Relaxed structures from a DFT study of Ag on Si's site in ZrSiO4 (I41/amd)

They can include metastable forms and reference structures, such as a clean host or a free molecule. Learned potentials proposed many of the starting structures, and made any amorphous part.

A periodic cell (AgO64Si15Zr16, charge +2, net moment 1 μB), relaxed in DD-RSH-CAM with forces of up to 0.33 eV/Å left:
96
Lattice="6.6226 -6.6226 5.988 6.6226 6.6226 5.988 -6.6226 -6.6226 5.988" pbc="T T T"
O -1.19 -1.606 2.627
O 1.185 -1.578 2.628
Si -0.003 -1.627 3.74
O 1.419 1.392 3.687
Zr 3.417 1.574 3.911
O 3.297 -2.896 4.144
O 3.368 -0.493 4.189
O 0.015 -2.867 4.781
O -0.053 -0.463 4.862
Zr 0.029 -4.956 5.229
Si 3.302 -1.707 5.243
O -4.572 -5.126 5.643
O 4.557 -5.021 5.632
O 2.132 -4.967 5.653
O -2.127 -4.926 5.682
O 4.585 1.631 5.717
O 2.172 1.64 5.831
O 2.098 -1.682 6.328
O 4.516 -1.691 6.299
Zr 6.596 -1.58 6.611
Si -3.353 -5.065 6.708
Si 3.353 -4.991 6.724
O 6.698 -3.624 6.68
Zr 6.617 4.787 6.743
Zr -0.002 -1.66 6.752
Si 3.401 1.637 6.836
O -0.006 -6.144 7.1
O 0.003 -3.735 7.14
O 6.64 0.448 7.15
O 6.636 2.828 7.172
O -3.283 -6.223 7.81
O 3.307 -6.192 7.81
O -3.684 -3.834 7.782
O 3.349 -3.798 7.824
O 3.406 0.421 7.88
O 3.421 2.856 7.877
Ag 7.559 -4.385 8.124
Zr -3.299 -8.301 8.209
Zr 3.301 -8.287 8.22
Si -0.025 -4.953 8.19
Zr 3.314 -1.684 8.245
O 5.828 -5.301 8.256
Si 6.639 1.612 8.256
O -1.217 -8.172 8.542
O 1.212 -8.166 8.566
O 5.412 -1.703 8.61
O 7.823 -1.745 8.613
O -1.215 -1.618 8.689
O 1.199 -1.611 8.694
O 1.167 -4.972 9.288
O -1.221 -4.93 9.268
O 5.445 1.631 9.339
O 7.852 1.63 9.31
O 5.371 -5.137 9.406
Si -0.015 -8.166 9.603
Zr 3.16 -4.999 9.735
Si 6.609 -1.695 9.69
Zr 3.346 1.626 9.748
Zr 9.927 1.639 9.72
Si -0.007 -1.598 9.776
O 3.324 -7.083 10.145
O 3.277 -2.906 10.136
O 9.97 -2.901 10.129
O 9.917 -0.474 10.13
O 3.278 -9.502 10.159
O 3.326 -0.481 10.158
O -0.047 -9.416 10.571
O -0.025 -7.007 10.74
O 6.621 -2.944 10.721
O -0.001 -2.867 10.809
O 6.632 -0.488 10.773
O -0.015 -0.428 10.932
Zr -0.014 -11.448 11.005
Si 3.304 -8.291 11.226
Zr 0.02 -4.962 11.214
Si 3.296 -1.697 11.216
Si 9.947 -1.692 11.206
Zr 6.725 -4.997 11.34
O 2.089 -4.98 11.646
O 4.524 -4.978 11.611
O 4.493 -8.346 12.338
O 2.083 -8.219 12.273
O 2.085 -1.69 12.3
O 4.515 -1.709 12.266
O 8.737 -1.708 12.273
O 11.156 -1.679 12.293
Si 3.335 -4.973 12.701
Zr 6.622 -1.633 12.656
O 6.634 -6.171 13.148
O 6.643 -3.733 13.124
O 3.315 -6.183 13.784
O 3.306 -3.773 13.781
Zr 3.309 -8.23 14.215
Si 6.64 -4.941 14.18
O 5.413 -4.951 15.227
O 7.851 -4.943 15.242

A periodic cell (AgO64Si15Zr16, net moment 1 μB), relaxed in DD-RSH-CAM:
96
Lattice="6.6226 -6.6226 5.988 6.6226 6.6226 5.988 -6.6226 -6.6226 5.988" pbc="T T T"
O -1.215 -1.634 2.68
O 1.189 -1.62 2.654
Zr 3.332 1.658 3.729
Si -0.002 -1.648 3.752
O 3.307 -2.848 4.157
O 3.304 -0.437 4.168
O -0.001 -2.885 4.799
O 0.058 -0.498 4.886
Zr -0.006 -4.968 5.235
Si 3.318 -1.65 5.237
O -4.475 -5.033 5.584
O 4.522 -4.926 5.649
O -2.089 -4.972 5.672
O 2.105 -4.95 5.682
O 2.095 1.647 5.669
O 4.514 1.66 5.652
O 2.128 -1.694 6.339
O 4.536 -1.643 6.297
Zr 6.653 -1.601 6.64
Si -3.326 -4.972 6.72
Si 3.329 -4.984 6.74
Zr 0.006 -1.674 6.736
Si 3.305 1.65 6.733
Zr 6.614 4.941 6.742
O 6.933 -3.624 6.795
O 6.53 -6.169 6.927
O -0.002 -6.168 7.132
O 0.001 -3.756 7.148
O 6.606 0.463 7.16
O 6.609 2.871 7.172
O -3.353 -6.163 7.818
O 3.308 -6.199 7.8
O -3.34 -3.758 7.791
O 3.442 -3.795 7.846
O 3.326 0.433 7.803
O 3.311 2.855 7.812
Zr -3.328 -8.268 8.23
Zr 3.302 -8.28 8.223
Si -0.01 -4.968 8.215
Ag 6.186 -4.537 8.229
Zr 3.316 -1.667 8.23
Si 6.617 1.659 8.243
O -1.229 -8.199 8.602
O 1.2 -8.226 8.593
O 5.445 -1.797 8.613
O -1.205 -1.663 8.647
O 1.216 -1.677 8.656
O 7.849 -1.659 8.66
O -1.221 -4.959 9.287
O 1.185 -4.957 9.299
O 5.406 1.649 9.31
O 7.816 1.651 9.326
O 7.82 -4.882 9.533
Si -0.011 -8.209 9.655
O 5.273 -5.282 9.664
Si -0.001 -1.656 9.726
Si 6.633 -1.68 9.719
Zr 3.323 1.643 9.722
Zr 3.25 -5.003 9.82
Zr 9.922 1.663 9.758
O 9.958 -2.867 10.137
O 3.344 -0.478 10.12
O 3.309 -9.502 10.151
O 3.255 -7.093 10.15
O 3.292 -2.888 10.162
O 9.949 -0.446 10.17
O -0.021 -9.433 10.671
O 0.002 -7.021 10.761
O -0.01 -2.865 10.807
O 6.576 -2.873 10.811
O 6.598 -0.456 10.776
O 0.002 -0.446 10.79
Zr 0.038 -11.534 11.141
Si 3.318 -8.291 11.224
Zr -0.031 -4.942 11.224
Si 3.3 -1.668 11.221
Si 9.94 -1.668 11.224
Zr 6.56 -5.012 11.306
O 2.047 -4.976 11.685
O 4.46 -4.953 11.777
O 4.528 -8.282 12.296
O 2.12 -8.228 12.296
O 2.087 -1.654 12.292
O 4.496 -1.658 12.303
O 8.718 -1.676 12.277
O 11.139 -1.686 12.31
Zr 6.608 -1.651 12.689
Si 3.236 -4.963 12.792
O 6.613 -6.183 13.17
O 6.604 -3.746 13.155
O 3.225 -3.745 13.845
O 3.253 -6.174 13.854
Zr 3.307 -8.276 14.224
Si 6.605 -4.956 14.218
O 5.395 -4.954 15.28
O 7.833 -4.964 15.265

A periodic cell (AgO64Si15Zr16, charge -1), relaxed in DD-RSH-CAM:
96
Lattice="6.6226 -6.6226 5.988 6.6226 6.6226 5.988 -6.6226 -6.6226 5.988" pbc="T T T"
O 1.195 -1.615 2.65
O -1.226 -1.621 2.692
Si 0.002 -1.644 3.74
Zr 3.201 1.666 3.763
O 3.308 -2.852 4.154
O 3.294 -0.443 4.174
O 0.003 -2.882 4.792
O 0.074 -0.5 4.88
Zr -0.005 -4.969 5.236
Si 3.321 -1.655 5.236
O -4.473 -5.049 5.591
O 4.506 -4.926 5.638
O -2.092 -4.977 5.679
O 2.098 -4.952 5.684
O 4.523 1.658 5.673
O 2.114 1.626 5.759
O 2.136 -1.701 6.336
O 4.538 -1.65 6.298
Zr 6.656 -1.605 6.637
Si -3.33 -4.976 6.732
Si 3.324 -4.989 6.739
Zr 0.01 -1.676 6.719
Zr 6.606 5.07 6.708
O 6.937 -3.633 6.808
Si 3.345 1.642 6.773
O 6.495 -6.187 6.926
O -0.011 -6.176 7.138
O -0.007 -3.768 7.139
O 6.607 0.462 7.168
O 6.606 2.885 7.165
O -3.359 -6.169 7.821
O 3.3 -6.204 7.796
O 3.449 -3.802 7.843
O -3.353 -3.747 7.779
O 3.371 0.422 7.834
O 3.34 2.852 7.842
Zr -3.337 -8.259 8.23
Zr 3.312 -8.283 8.227
Si -0.032 -4.971 8.225
Ag 6.202 -4.553 8.229
Zr 3.323 -1.675 8.23
Si 6.62 1.68 8.234
O -1.228 -8.216 8.612
O 1.201 -8.238 8.603
O 5.451 -1.805 8.615
O -1.203 -1.692 8.617
O 1.227 -1.722 8.625
O 7.854 -1.65 8.663
O -1.236 -4.956 9.294
O 1.186 -4.959 9.291
O 5.417 1.657 9.32
O 7.824 1.659 9.321
O 7.836 -4.848 9.533
Si -0.01 -8.229 9.67
O 5.281 -5.286 9.65
Si 0.007 -1.696 9.686
Si 6.638 -1.676 9.72
Zr 3.325 1.639 9.74
Zr 9.93 1.664 9.746
Zr 3.254 -5.007 9.822
O 3.25 -7.097 10.147
O 9.949 -2.856 10.141
O 3.351 -0.487 10.123
O 3.304 -9.504 10.162
O 3.298 -2.89 10.162
O 9.947 -0.44 10.168
O -0.018 -9.45 10.689
O 0.023 -0.464 10.7
O 0.005 -7.033 10.768
O -0.009 -2.874 10.787
O 6.578 -2.858 10.821
O 6.599 -0.45 10.774
Zr 0.028 -11.613 11.182
Si 3.316 -8.29 11.223
Zr -0.047 -4.927 11.224
Si 3.304 -1.672 11.223
Si 9.932 -1.66 11.224
Zr 6.64 -5.002 11.265
O 2.059 -4.98 11.679
O 4.477 -4.957 11.759
O 4.53 -8.278 12.285
O 2.123 -8.223 12.3
O 4.501 -1.66 12.305
O 8.712 -1.674 12.279
O 11.128 -1.679 12.306
O 2.092 -1.644 12.286
Zr 6.608 -1.659 12.701
Si 3.256 -4.964 12.777
O 6.628 -6.198 13.169
O 6.618 -3.752 13.16
O 3.265 -6.175 13.844
O 3.241 -3.746 13.835
Zr 3.31 -8.286 14.22
Si 6.619 -4.97 14.217
O 5.401 -4.969 15.275
O 7.847 -4.979 15.267

A periodic cell (AgO64Si15Zr16, charge -2, net moment 1 μB), relaxed in DD-RSH-CAM with forces of up to 0.21 eV/Å left:
96
Lattice="6.6226 -6.6226 5.988 6.6226 6.6226 5.988 -6.6226 -6.6226 5.988" pbc="T T T"
O -1.23 -1.618 2.698
O 1.203 -1.623 2.662
Si 0.001 -1.65 3.736
Zr 3.182 1.655 3.785
O 3.31 -2.858 4.163
O 3.306 -0.453 4.174
O 0.001 -2.891 4.788
O 0.066 -0.513 4.883
Zr 0.002 -4.975 5.236
Si 3.316 -1.659 5.238
O -4.461 -5.041 5.587
O 4.512 -4.935 5.648
O -2.083 -4.975 5.683
O 2.103 -4.959 5.683
O 4.529 1.657 5.685
O 2.115 1.636 5.795
O 2.125 -1.689 6.329
O 4.527 -1.648 6.298
Zr 6.646 -1.639 6.607
Si -3.324 -4.975 6.734
Si 3.327 -4.982 6.747
O 6.935 -3.582 6.745
Zr 0.008 -1.677 6.716
Zr 6.615 5.09 6.687
Si 3.353 1.647 6.787
O 6.587 -6.227 6.894
O -0.001 -6.174 7.133
O 0.001 -3.771 7.137
O 6.614 0.457 7.165
O 6.609 2.876 7.169
O -3.351 -6.177 7.809
O 3.305 -6.206 7.789
O 3.391 -3.783 7.834
O -3.357 -3.744 7.773
O 3.375 0.427 7.846
O 3.358 2.859 7.853
Zr -3.345 -8.252 8.23
Zr 3.319 -8.269 8.229
Si -0.022 -4.974 8.229
Ag 6.179 -4.531 8.229
Zr 3.331 -1.683 8.228
Si 6.623 1.67 8.23
O -1.232 -8.192 8.587
O 1.202 -8.226 8.587
O -1.21 -1.71 8.606
O 1.222 -1.726 8.614
O 5.432 -1.743 8.624
O 7.855 -1.655 8.67
O -1.228 -4.959 9.289
O 1.192 -4.966 9.293
O 5.419 1.647 9.322
O 7.823 1.65 9.326
Si -0.016 -8.213 9.644
O 7.877 -4.939 9.565
O 5.231 -5.285 9.714
Si 0.002 -1.705 9.673
Si 6.63 -1.678 9.712
Zr 3.326 1.642 9.743
Zr 9.933 1.661 9.76
Zr 3.287 -4.998 9.85
O 3.236 -7.102 10.148
O 9.947 -2.857 10.144
O 3.339 -0.477 10.129
O 3.303 -9.506 10.167
O 3.297 -2.878 10.161
O 9.949 -0.444 10.168
O -0.046 -9.448 10.627
O 0.013 -0.466 10.664
O 0.003 -7.03 10.754
O -0.008 -2.88 10.775
O 6.584 -2.862 10.812
O 6.606 -0.455 10.776
Zr 0.036 -11.603 11.205
Si 3.315 -8.289 11.224
Zr 6.629 -5.011 11.242
Zr -0.041 -4.933 11.222
Si 3.308 -1.667 11.221
Si 9.933 -1.662 11.223
O 2.056 -4.977 11.693
O 4.474 -4.928 11.82
O 4.532 -8.277 12.28
O 2.128 -8.209 12.3
O 2.102 -1.656 12.285
O 4.506 -1.661 12.296
O 8.715 -1.677 12.278
O 11.128 -1.676 12.303
Zr 6.611 -1.661 12.689
Si 3.24 -4.958 12.802
O 6.623 -6.198 13.169
O 6.621 -3.745 13.165
O 3.251 -6.175 13.861
O 3.218 -3.742 13.86
Zr 3.296 -8.292 14.218
Si 6.617 -4.968 14.218
O 5.393 -4.971 15.269
O 7.847 -4.974 15.266

A periodic cell (AgO64Si15Zr16, charge -3), relaxed in DD-RSH-CAM with forces of up to 0.10 eV/Å left:
96
Lattice="6.6226 -6.6226 5.988 6.6226 6.6226 5.988 -6.6226 -6.6226 5.988" pbc="T T T"
O -1.233 -1.629 2.703
O 1.209 -1.637 2.668
Si 0.003 -1.659 3.734
Zr 3.163 1.652 3.798
O 3.306 -2.863 4.172
O 3.32 -0.46 4.175
O 0.001 -2.903 4.785
O 0.08 -0.538 4.892
Zr 0.008 -4.982 5.235
Si 3.314 -1.662 5.241
O -4.437 -5.048 5.579
O -2.071 -4.976 5.686
O 2.107 -4.972 5.672
O 4.509 -4.931 5.655
O 4.537 1.655 5.695
O 2.119 1.651 5.812
O 2.12 -1.675 6.324
O 4.519 -1.664 6.308
Zr 6.645 -1.679 6.599
Si -3.315 -4.976 6.737
O 7.022 -3.558 6.723
Zr 0.009 -1.676 6.72
Zr 6.62 5.107 6.673
Si 3.321 -4.974 6.752
Si 3.359 1.656 6.793
O 6.657 -6.256 6.879
O 0.007 -6.177 7.133
O 0.013 -3.775 7.139
O 6.631 0.455 7.156
O 6.613 2.872 7.172
O -3.339 -6.183 7.802
O 3.302 -6.204 7.784
O 3.3 -3.76 7.817
O -3.344 -3.741 7.769
O 3.371 0.433 7.849
O 3.37 2.869 7.859
Zr 3.318 -8.26 8.232
Zr -3.347 -8.25 8.229
Si -0.012 -4.98 8.234
Ag 6.033 -4.395 8.231
Zr 3.324 -1.675 8.229
Si 6.628 1.661 8.225
O -1.239 -8.179 8.574
O 1.198 -8.228 8.587
O -1.22 -1.722 8.599
O 1.215 -1.72 8.611
O 5.41 -1.653 8.642
O 7.854 -1.653 8.675
O -1.223 -4.965 9.287
O 1.194 -4.983 9.303
O 5.424 1.637 9.32
O 7.826 1.64 9.325
Si -0.028 -8.212 9.637
O 7.904 -5.004 9.58
O 5.206 -5.388 9.742
Si -0.007 -1.71 9.666
Si 6.623 -1.673 9.707
Zr 3.325 1.641 9.739
Zr 9.946 1.66 9.758
Zr 3.328 -4.995 9.86
O 3.212 -7.11 10.141
O 3.314 -2.869 10.15
O 9.942 -2.855 10.146
O 3.324 -0.47 10.136
O 3.301 -9.509 10.175
O 9.949 -0.445 10.167
O -0.092 -9.452 10.602
O -0.005 -0.47 10.647
O -0.002 -7.036 10.75
O -0.006 -2.888 10.764
O 6.579 -2.861 10.804
O 6.62 -0.459 10.787
Si 3.311 -8.285 11.223
Zr 6.626 -5.03 11.196
Zr -0.032 -4.942 11.223
Si 3.312 -1.665 11.219
Si 9.933 -1.661 11.223
Zr 0.055 -11.6 11.251
O 2.062 -4.972 11.696
O 4.478 -4.871 11.845
O 4.535 -8.273 12.27
O 2.136 -8.192 12.307
O 2.109 -1.673 12.283
O 4.512 -1.657 12.288
O 8.717 -1.676 12.279
O 11.127 -1.669 12.302
Zr 6.612 -1.675 12.689
Si 3.239 -4.943 12.81
O 6.62 -6.199 13.167
O 6.627 -3.737 13.172
O 3.256 -6.171 13.858
O 3.203 -3.735 13.875
Zr 3.287 -8.292 14.215
Si 6.617 -4.967 14.217
O 5.387 -4.975 15.263
O 7.848 -4.973 15.268

A periodic cell (AgO64Si15Zr16, charge +1), relaxed in HSE06 with forces of up to 0.19 eV/Å left:
96
Lattice="6.6226 -6.6226 5.988 6.6226 6.6226 5.988 -6.6226 -6.6226 5.988" pbc="T T T"
O -1.207 -1.671 2.646
O 1.188 -1.584 2.639
O 1.411 1.343 3.693
Si -0.008 -1.65 3.75
Zr 3.394 1.591 3.891
O 3.297 -2.902 4.148
O 3.37 -0.49 4.178
O 0.022 -2.899 4.789
O -0.052 -0.5 4.887
Zr 0.026 -4.966 5.235
Si 3.296 -1.702 5.242
O -4.575 -5.097 5.644
O 4.552 -5.042 5.606
O 2.125 -4.969 5.658
O -2.111 -4.92 5.684
O 4.593 1.642 5.707
O 2.155 1.645 5.818
O 2.089 -1.682 6.333
O 4.514 -1.667 6.298
Zr 6.592 -1.586 6.615
Si -3.348 -5.033 6.718
Si 3.365 -4.991 6.722
O 6.58 -3.619 6.677
Zr -0.004 -1.664 6.753
Si 3.395 1.642 6.818
Zr 6.612 4.823 6.768
O 0.004 -6.157 7.104
O 0.014 -3.733 7.148
O 6.642 0.451 7.145
O 6.645 2.85 7.169
O -3.28 -6.217 7.808
O 3.315 -6.202 7.803
O -3.629 -3.804 7.795
O 3.368 -3.78 7.806
O 3.401 0.419 7.871
O 3.414 2.867 7.867
Ag 7.491 -4.434 8.099
Zr -3.303 -8.29 8.215
Zr 3.302 -8.283 8.227
O 5.907 -5.529 8.247
Si 0.005 -4.959 8.201
Zr 3.315 -1.683 8.243
Si 6.636 1.624 8.25
O -1.224 -8.166 8.542
O 1.22 -8.169 8.563
O 5.403 -1.686 8.611
O 7.828 -1.731 8.609
O -1.22 -1.608 8.697
O 1.204 -1.589 8.699
O 1.21 -4.968 9.287
O -1.206 -4.93 9.275
O 5.431 1.637 9.332
O 7.854 1.631 9.309
O 5.375 -5.144 9.444
Si -0.012 -8.158 9.601
Zr 3.268 -4.988 9.725
Si 6.609 -1.691 9.688
Zr 3.341 1.633 9.748
Zr 9.924 1.636 9.719
Si -0.006 -1.579 9.787
O 3.322 -7.086 10.145
O 3.271 -2.892 10.134
O 9.973 -2.898 10.134
O 9.913 -0.465 10.129
O 3.27 -9.516 10.16
O 3.322 -0.457 10.161
O -0.04 -9.422 10.56
O -0.021 -6.998 10.742
O 6.629 -2.926 10.74
O 0.002 -2.85 10.819
O 6.628 -0.468 10.766
O -0.014 -0.405 10.949
Zr -0.024 -11.445 11.028
Si 3.303 -8.296 11.226
Zr 0.038 -4.945 11.202
Si 3.289 -1.682 11.218
Si 9.949 -1.682 11.21
Zr 6.68 -5.023 11.268
O 2.094 -4.972 11.639
O 4.528 -4.961 11.63
O 4.5 -8.354 12.339
O 2.074 -8.231 12.273
O 2.073 -1.665 12.307
O 4.515 -1.702 12.269
O 8.733 -1.699 12.277
O 11.165 -1.66 12.298
Zr 6.622 -1.644 12.646
Si 3.324 -4.968 12.709
O 6.623 -6.183 13.138
O 6.632 -3.723 13.114
O 3.309 -6.191 13.785
O 3.294 -3.76 13.79
Zr 3.304 -8.254 14.214
Si 6.638 -4.94 14.166
O 5.404 -4.956 15.221
O 7.858 -4.949 15.235

A periodic cell (AgO64Si15Zr16, charge +1), relaxed in DD-RSH-CAM with forces of up to 0.10 eV/Å left:
96
Lattice="6.6226 -6.6226 5.988 6.6226 6.6226 5.988 -6.6226 -6.6226 5.988" pbc="T T T"
O -1.198 -1.671 2.64
O 1.181 -1.598 2.631
Si -0.006 -1.65 3.743
O 1.414 1.407 3.701
Zr 3.397 1.591 3.895
O 3.3 -2.893 4.149
O 3.361 -0.493 4.177
O 0.019 -2.89 4.786
O -0.038 -0.504 4.876
Zr 0.025 -4.962 5.237
Si 3.299 -1.699 5.24
O -4.572 -5.086 5.647
O 4.545 -5.033 5.607
O 2.132 -4.968 5.658
O -2.126 -4.931 5.682
O 4.587 1.638 5.711
O 2.168 1.636 5.824
O 2.1 -1.682 6.33
O 4.513 -1.664 6.293
Zr 6.593 -1.59 6.608
Si -3.354 -5.03 6.72
Si 3.363 -4.989 6.723
O 6.596 -3.621 6.672
Zr -0.001 -1.664 6.749
Si 3.398 1.641 6.823
Zr 6.612 4.795 6.753
O 0.005 -6.148 7.102
O 0.009 -3.737 7.147
O 6.641 0.449 7.147
O 6.642 2.83 7.166
O -3.294 -6.211 7.805
O 3.322 -6.192 7.805
O -3.622 -3.808 7.792
O 3.366 -3.786 7.807
O 3.404 0.427 7.877
O 3.41 2.86 7.87
Ag 7.468 -4.406 8.116
Zr -3.302 -8.288 8.211
Zr 3.304 -8.281 8.225
Si 0.004 -4.958 8.199
Zr 3.317 -1.682 8.243
O 5.914 -5.49 8.29
Si 6.635 1.614 8.251
O -1.216 -8.171 8.54
O 1.214 -8.174 8.56
O 5.408 -1.683 8.613
O 7.822 -1.745 8.612
O -1.213 -1.616 8.692
O 1.198 -1.6 8.694
O 1.204 -4.97 9.284
O -1.197 -4.941 9.276
O 5.439 1.636 9.332
O 7.847 1.629 9.309
O 5.373 -5.118 9.473
Si -0.01 -8.165 9.596
Zr 3.264 -4.987 9.732
Si 6.609 -1.688 9.688
Zr 3.339 1.634 9.749
Zr 9.922 1.638 9.72
Si -0.006 -1.592 9.779
O 3.317 -7.092 10.143
O 3.273 -2.884 10.133
O 9.977 -2.893 10.139
O 9.916 -0.474 10.128
O 3.277 -9.506 10.161
O 3.318 -0.466 10.161
O -0.035 -9.418 10.557
O -0.017 -7.011 10.736
O 6.623 -2.908 10.747
O 0.002 -2.857 10.812
O 6.631 -0.474 10.765
O -0.014 -0.423 10.935
Zr -0.023 -11.442 11.014
Si 3.302 -8.294 11.226
Zr 0.036 -4.961 11.195
Si 3.289 -1.683 11.217
Si 9.95 -1.683 11.209
Zr 6.682 -5.019 11.278
O 2.094 -4.973 11.643
O 4.515 -4.965 11.639
O 4.493 -8.341 12.335
O 2.079 -8.233 12.271
O 2.081 -1.678 12.303
O 4.506 -1.696 12.269
O 8.742 -1.695 12.275
O 11.159 -1.669 12.296
Zr 6.623 -1.646 12.645
Si 3.317 -4.97 12.713
O 6.624 -6.177 13.136
O 6.635 -3.733 13.115
O 3.302 -6.185 13.789
O 3.292 -3.767 13.791
Zr 3.305 -8.257 14.215
Si 6.637 -4.944 14.165
O 5.411 -4.952 15.22
O 7.848 -4.948 15.233

A periodic cell (AgO64Si15Zr16, atomic moments summing to 0.9 μB), relaxed in r2SCAN:
96
Lattice="6.6226 -6.6226 5.988 6.6226 6.6226 5.988 -6.6226 -6.6226 5.988" pbc="T T T"
O -1.2 -1.611 2.654
O 1.231 -1.617 2.693
O 1.348 1.283 3.658
Si -0.002 -1.64 3.752
Zr 3.389 1.623 3.808
O 3.322 -2.892 4.174
O 3.38 -0.46 4.162
O 0 -2.891 4.792
O -0.086 -0.486 4.888
Zr 0.006 -4.967 5.235
Si 3.308 -1.665 5.236
O 4.487 -5.064 5.583
O -4.535 -4.923 5.649
O 2.081 -4.972 5.678
O -2.093 -4.944 5.689
O 4.582 1.646 5.69
O 2.138 1.678 5.767
O 2.082 -1.653 6.298
O 4.514 -1.591 6.31
Si -3.332 -4.986 6.737
Si 3.333 -4.976 6.719
Zr -0.009 -1.674 6.735
Zr 6.597 -1.585 6.663
Zr 6.635 4.996 6.745
O 6.25 -3.626 6.812
Si 3.377 1.661 6.785
O 6.722 -6.146 6.962
O 0.009 -6.184 7.14
O 0.011 -3.75 7.149
O 6.646 0.466 7.169
O 6.639 2.902 7.174
O -3.296 -6.208 7.798
O 3.36 -6.174 7.817
O -3.46 -3.791 7.846
O 3.357 -3.743 7.778
O 3.357 0.44 7.847
O 3.391 2.891 7.837
Zr -3.301 -8.286 8.229
Zr 3.33 -8.265 8.229
Si 0.032 -4.97 8.216
Ag 7.006 -4.587 8.229
Zr 3.311 -1.652 8.23
Si 6.626 1.682 8.243
O -1.208 -8.238 8.612
O 1.242 -8.205 8.622
O 7.804 -1.819 8.613
O 1.216 -1.668 8.647
O -1.231 -1.69 8.66
O 5.388 -1.644 8.661
O -1.183 -4.953 9.291
O 1.252 -4.956 9.285
O 5.411 1.658 9.318
O 7.846 1.663 9.31
O 5.449 -4.876 9.497
Si 0.013 -8.219 9.675
Zr 3.347 -4.961 9.714
Si 0 -1.665 9.721
Si 6.61 -1.683 9.723
Zr 9.921 1.64 9.725
Zr 3.319 1.665 9.748
O 3.315 -9.481 10.144
O 3.297 -2.873 10.14
O 9.882 -0.472 10.119
O 3.332 -7.047 10.166
O 9.951 -2.9 10.164
O 3.298 -0.429 10.173
O 0.029 -9.458 10.692
O -0.002 -7.014 10.77
O 0.014 -2.871 10.805
O 6.67 -2.886 10.811
O -0.003 -0.433 10.768
O 6.656 -0.443 10.769
Zr -0.034 -11.566 11.148
Si 3.305 -8.275 11.227
Zr 0.04 -4.933 11.224
Si 3.31 -1.664 11.224
Si 9.943 -1.668 11.221
Zr 6.653 -5.006 11.299
O 2.102 -4.958 11.642
O 4.541 -4.976 11.68
O 2.074 -8.27 12.284
O 4.502 -8.334 12.328
O 2.1 -1.678 12.307
O 4.544 -1.674 12.274
O 8.738 -1.66 12.303
O 11.172 -1.641 12.281
Si 3.309 -4.973 12.727
Zr 6.639 -1.654 12.699
O 6.626 -6.201 13.176
O 6.639 -3.733 13.165
O 3.281 -6.205 13.787
O 3.306 -3.757 13.801
Zr 3.305 -8.292 14.218
Si 6.635 -4.96 14.218
O 5.395 -4.971 15.259
O 7.862 -4.958 15.271
